First-principles data

Formula & Space group & System & Method & Remark & Result & observed \\
\hline
monoclinic CuSi$_2$W & C2/m & - & r²SCAN & - & formation enthalpy -0.05 eV/atom & - \\
orthorhombic Hg$_3$PbRb$_6$Sn$_2$ & Cmcm & - & r2SCAN+rVV10 & - & formation enthalpy -0.25 eV/atom & - \\
AlB2-type CrB2 & P6/mmm & - & PBEsol & - & atomic volume 7.5 Å³ per atom & volume = 7.82 Å³/atom (diffraction) \\
CuPt-ordered AsIn$_2$Sb & - & (01$\bar{1}$8) facet & r2SCAN+rVV10 & - & surface formation energy 0.59 J/m² & - \\
hexagonal Co$_3$Ta & P6$_3$/mmc & - & r2SCAN, at 300 K with vibrations & - & vibrationally corrected r²SCAN volume at 300 K 12.05 Å³ per atom & Co3Ta (Pm-3m): volume = 12.36 Å³/atom (diffraction) \\
trigonal Co$_2$Pd$_3$Zn$_4$ & P$\bar{3}$m1 & - & r²SCAN & the magnetic order is undecided & magnetization M 0.00 μ_B/atom & - \\
cubic KO$_3$Ta & - & - & r²SCAN & - & computed bandgap 2.62 eV & band gap = 3.4 eV \\
trigonal Ba$_3$Ca$_2$O$_5$ & P3 & - & r²SCAN & - & formation enthalpy -2.88 eV/atom & - \\
orthorhombic B$_2$TiW & Pmc2$_1$ & - & r²SCAN & - & calculated density 10.25 g/cm3; energy relative to competing phases 17 meV atom⁻¹; E$_{coh}$ per atom 7.08 eV/atom; total DOS at the Fermi energy 0.16 per eV per atom & - \\
ilmenite-type MnGeO3 & R-3 & (0001) surface & r2SCAN+U & - & surface formation energy 0.81 J/m² & - \\
hexagonal Rh$_4$SbTe$_3$ & P6$_3$/mmc & - & the RPA on the volume (on r2SCAN's orbitals) & - & RPA equilibrium volume 19.63 Å³ per atom & - \\
Li2NbF6 & P-31m & - & r²SCAN & - & atomic volume 10.8 Å³ per atom & volume = 10.95 Å³/atom (diffraction) \\
monoclinic O$_6$Ru$_2$V & P2$_1$/c & - & r2SCAN+U & - & atomic volume 10.2 Å³ per atom & - \\
monoclinic AlBiTe$_2$ & P2$_1$/m & spin polarization neglected & r2SCAN+rVV10 & - & calculated density 5.58 g/cm3; E$_{coh}$ per atom 3.10 eV/atom; total DOS at the Fermi energy 0.025 per eV per atom & - \\
triclinic Nb$_4$O$_{15}$Tc$_2$ & P$\bar{1}$ & - & r²SCAN & - & calculated density 5.41 g/cm3; E$_{coh}$ per atom 6.26 eV/atom & - \\
TlFeTe2 & I-4m2 & - & r2SCAN+rVV10 & - & computed bandgap 0.16 eV & TlFeTe2 (phase not stated): band gap = 0.42 eV (electrical conductivity vs temperature) \\
monoclinic Bi$_5$In$_2$Ni$_3$ & C2/m & - & r²SCAN & - & calculated density 9.81 g/cm3; energy relative to competing phases 27 meV atom⁻¹; E$_{coh}$ per atom 3.08 eV/atom; total DOS at the Fermi energy 0.42 per eV per atom & - \\
monoclinic BiO$_6$RhRu & P2$_1$/m & - & r2SCAN+rVV10 & - & formation enthalpy -1.13 eV/atom & - \\
tetragonal CrGa$_2$Mn$_3$ & P4mm & - & PBEsol & - & B$_0$ 209 GPa & - \\
LaBiSnS5 & Pnma & - & r2SCAN+rVV10 & - & calculated density 5.65 g/cm3; energy relative to competing phases 30 meV atom⁻¹; E$_{coh}$ per atom 4.32 eV/atom & - \\
monoclinic CoFeLi$_4$S$_4$ & Cm & - & r²SCAN & - & atomic volume 17.2 Å³ per atom & - \\
double perovskite CoIrLa$_2$O$_6$ & - & - & r2SCAN+U & - & G-modulus 43 GPa; Young's modulus E 120 GPa & - \\
trigonal AsGaSiTe & P3m1 & spin polarization neglected & r²SCAN & - & calculated density 4.51 g/cm3; E$_{coh}$ per atom 3.36 eV/atom & - \\
monoclinic IrO$_6$Sc$_2$Sr & P2$_1$/c & - & r²SCAN & - & formation enthalpy -2.79 eV/atom & - \\